Task: estimate the DFT (LDA) result for ordered Sn₀.₃₇₅Si₀.₁₂₅Ge₀.₅ (Cm, no. 8).
Answer: density of states within about 0.2 eV of the Fermi level 0.108 states/eV per atom

Task: estimate the DFT-PBEsol result for GaN₄NbSr₂ (P4mm, no. 99).
Answer: density 5.505 g/cm³, mean distance to the nearest neighbour 2.081 Å, lattice constant a 3.892 Å, lattice constant c 7.845 Å and mean distance from the Nb site to its first shell of neighbours 1.867 Å

In experiments on Cu2ZnSnS4 (I-4), the formation enthalpy is -468 kJ/mol (at 298 K, by reaction calorimetry from simple sulphides).
Q: What does SCAN give for copper zinc tin sulfide (Cu₂ZnSnS₄) (Pmn2₁, no. 31) (remark: doubtful: it includes the strain energy of another functional's geometry)?
A: The formation energy is -0.56 eV/atom.

Task: estimate the DFT-PBE result for ordered Ba₀.₅Sr₀.₅ZrO₃ (I-42m, no. 121).
Answer: calculated smallest direct gap 3.600 eV

Task: estimate the DFT-PBEsol result for ordered W₀.₆Mo₀.₄ (C2/m, no. 12) (shear strain of +3% between the [001] and [010] directions).
Answer: mean distance to the nearest neighbour 2.686 Å, shortest distance from Mo to its first shell of neighbours 2.685 Å and longest distance from Mo to its first shell of neighbours 2.761 Å

Q: What does DFT-PBEsol give for SbO2 (I41/amd)?
A: The density of states within about 0.2 eV of the Fermi level is 0.228 states/eV per atom and the energy relative to the C2/c structure is 211.8 meV/atom.

Q: What does GLLB-SC give for InNaS₂ (R-3m, no. 166) ((0001)-plane biaxial strain: -1.2%)?
A: The calculated smallest direct gap is 3.604 eV.

Measurements on ZrSiO4 (I41/amd) find a volume of 10.94 Å³/atom (diffraction).
Task: estimate the DFT-r2SCAN result for zirconium orthosilicate (ZrSiO₄) (F-43m, no. 216).
Answer: volume 23.4 Å³/atom

Q: What does BLYP give for ordered K₀.₅Li₀.₅HS (P-4m2, no. 115) (pressurized to 8 GPa)?
A: The hole mass (harmonic mean over directions) is 1.661 m_e.

As measured, Nb (Im-3m) has a volume of 17.98 Å³/atom (diffraction).
Task: estimate the DFT-PBEsol result for hcp niobium metal (P6₃/mmc, no. 194).
Answer: volume 18.0 Å³/atom

Q: What does DFT-r2SCAN give for C₃MoSi₂ (P3m1, no. 156) ((0001) biaxial strain, ε_∥ = +1.5%, ε_⊥ = 0)?
A: The density of states within about 0.4 eV of the Fermi level is 0.325 states/eV per atom.

Q: What does DFT-PBE give for ordered HgTe₀.₅S₀.₅ (P4/mmm, no. 123)?
A: The density of states within about 0.2 eV of the Fermi level is 0.516 states/eV per atom and the mean Fermi velocity is 6.217 10⁵ m/s.

Task: estimate the PET-OMat-S+D3(BJ) (machine-learned potential) result for ordered Sb₂Se₀.₅Te₂.₅ (P1, no. 1) ((100)-plane biaxial strain: +1%).
Answer: volume 31.3 Å³/atom

Q: What does HSE06@PBE give for ordered Ge₀.₅Si₀.₅N (R3m, no. 160)?
A: The calculated smallest direct gap is 2.951 eV.

Experimentally, CdS (F-43m) has a band gap of 2.42 eV (sphalerite, 298 K).
Task: estimate the GW (G0W0@PBEsol) result for hawleyite (cadmium(II) sulfide).
Answer: calculated smallest direct gap 1.874 eV

Q: What does DFT (LDA) give for Ge (P43212) (remark: doubtful: it includes the strain energy of another functional's geometry)?
A: The energy relative to the P63/mmc structure is 96.67 meV/atom.

When unstrained NiAl (CsCl structure, Pm-3m) is measured, the band gap is 0 eV (metallic, no gap).
Task: estimate the DFT-PBEsol result for nickel monoaluminide (NiAl) (P-6m2, no. 187) (constrained to the AgAl lattice).
Answer: calculated band gap 0.00 eV

Task: estimate the GFN1-xTB (tight binding) result for B4N3P (Cm) (+1.5% biaxial strain in the (001) plane, other dimensions held).
Answer: hole mass (harmonic mean over directions) 0.552 m_e, energy relative to the unstrained cell 7.307 meV/atom and mean in-plane stress, positive in tension 10.21 GPa

Measurements on unstrained Al2O3 (corundum, R-3c) find a band gap of 9.1 eV (300 K, normal-incidence specular reflectance).
Task: estimate the DFT-PBE result for θ-aluminium oxide (C2/m, no. 12) (ε = +2% along [001], all other strain components zero).
Answer: calculated smallest direct gap 4.490 eV

Task: estimate the DFT-PBE result for Al₂GePd₉ (P-3m1, no. 164) (remark: doubtful).
Answer: density of states within about 0.4 eV of the Fermi level 0.604 states/eV per atom

Q: What does PET-OMat-S (machine-learned potential) give for Al₂NV₃ (P4₁32, no. 213)?
A: The formation energy is -0.64 eV/atom.

Q: What does DFT-PBE give for ScGaO3 (R32) (+1% biaxial strain in the (0001) plane)?
A: The calculated smallest direct gap is 3.479 eV.

Q: What does DFT-PBE give for ClHg₂P (R3m, no. 160)?
A: The density is 6.425 g/cm³, the mean distance to the nearest neighbour is 2.581 Å, the lattice constant a is 4.376 Å, the lattice constant c is 21.86 Å and the mean distance from the P site to its 4 nearest neighbours is 2.518 Å.

Task: estimate the DFT-r2SCAN result for MoNbRu₆ (P4/mmm, no. 123) ((001)-plane biaxial strain: +3%).
Answer: strain normal to the (001) plane -3.293 %